DFT results

1. RhGe2 (space group Fm-3m): vdW-DF3-opt2 (remark: without LO-TO splitting) maximum zone-center phonon frequency (no LO-TO splitting) 181 1/cm
2. YYbLi2F8 (space group I-4): SevenNet-0 (machine-learned potential) (remark: without LO-TO splitting) maximum zone-center phonon frequency (no LO-TO splitting) 409 1/cm
3. GaCdCo2Ir2Ti2 (space group P-4m2): PET-OMat-S (machine-learned potential) (remark: without LO-TO splitting) maximum zone-center phonon frequency (no LO-TO splitting) 285 1/cm
4. Cr2FeN (space group P63/mmc): LDA (remark: without LO-TO splitting) maximum zone-center phonon frequency (no LO-TO splitting) 681 1/cm
5. Cs2UO2Cl4 (space group C2/m), +0.75% biaxial strain in the (001) plane: r²SCAN+D4 (remark: without LO-TO splitting) maximum zone-center phonon frequency (no LO-TO splitting) 910 1/cm; vs experiment: unstrained Cs2UO2Cl4 (C2/m): highest zone-centre phonon 922 cm⁻¹ (infrared spectroscopy)
6. TiZnN2 (space group I41/amd): PBEsol (remark: without LO-TO splitting) maximum zone-center phonon frequency (no LO-TO splitting) 528 1/cm
7. Pu2O2Se (space group P-3m1): MACE-MPA-0 (machine-learned potential) (remark: without LO-TO splitting) maximum zone-center phonon frequency (no LO-TO splitting) 354 1/cm
8. Cd2Ge3O8 (space group C2/m): MACE-MPA-0 (machine-learned potential) (remark: without LO-TO splitting) maximum zone-center phonon frequency (no LO-TO splitting) 673 1/cm
9. TaRb3SeTe3 (space group R3m): PET-OMat-S (machine-learned potential) (remark: without LO-TO splitting) maximum zone-center phonon frequency (no LO-TO splitting) 273 1/cm
10. HfCaS3 (space group R-3): MACE-MPA-0 (machine-learned potential) (remark: without LO-TO splitting) maximum zone-center phonon frequency (no LO-TO splitting) 329 1/cm
11. ZnN6 (space group C2): PET-MAD-S 1.6+D3(BJ) (machine-learned potential) (remark: without LO-TO splitting) maximum zone-center phonon frequency (no LO-TO splitting) 2214 1/cm
12. AlIn5P5Sb (space group P3m1): PET-OMat-S (machine-learned potential) (remark: without LO-TO splitting) maximum zone-center phonon frequency (no LO-TO splitting) 421 1/cm
13. MgCa2Si2Se7 (space group P-421m): SevenNet-l3i5 (machine-learned potential) (remark: without LO-TO splitting) maximum zone-center phonon frequency (no LO-TO splitting) 479 1/cm
14. LuCaLiF6 (space group P3): PBEsol (remark: without LO-TO splitting) maximum zone-center phonon frequency (no LO-TO splitting) 444 1/cm
15. In5AlSb3As3 (space group P3m1): PBEsol (remark: without LO-TO splitting) maximum zone-center phonon frequency (no LO-TO splitting) 314 1/cm
16. InCd2CuSe4 (space group I-42m): PET-OMAD-S+D3(BJ) (machine-learned potential) (remark: without LO-TO splitting) maximum zone-center phonon frequency (no LO-TO splitting) 212 1/cm
17. InKAs (space group C2/m): MACE-MPA-0 (machine-learned potential) (remark: without LO-TO splitting) maximum zone-center phonon frequency (no LO-TO splitting) 170 1/cm
18. HfRh2Al5 (space group Cm): PET-OMAD-S (machine-learned potential) (remark: without LO-TO splitting) maximum zone-center phonon frequency (no LO-TO splitting) 383 1/cm
19. Fe3PtPd2Ni2 (space group Amm2): EAM (force field) (remark: without LO-TO splitting) maximum zone-center phonon frequency (no LO-TO splitting) 261 1/cm
20. Cu2TeBr6 (space group R-3): rev-vdW-DF2 (remark: without LO-TO splitting) maximum zone-center phonon frequency (no LO-TO splitting) 197 1/cm
21. Ni6PdMn2Fe3 (space group Pmm2): MACE-MPA-0 (machine-learned potential) (remark: without LO-TO splitting) maximum zone-center phonon frequency (no LO-TO splitting) 251 1/cm
22. TiWIrCu (space group Pm): SevenNet-0 (machine-learned potential) (remark: doubtful: it relaxed to a cell whose proportions differ from the given one's by over 8%; without LO-TO splitting) maximum zone-center phonon frequency (no LO-TO splitting) 261 1/cm
23. GaZr4Si (space group I422): HSE12 (remark: without LO-TO splitting) maximum zone-center phonon frequency (no LO-TO splitting) 308 1/cm
24. NbSn2LaO6 (space group R-3): SevenNet-0 (machine-learned potential) (remark: without LO-TO splitting) maximum zone-center phonon frequency (no LO-TO splitting) 663 1/cm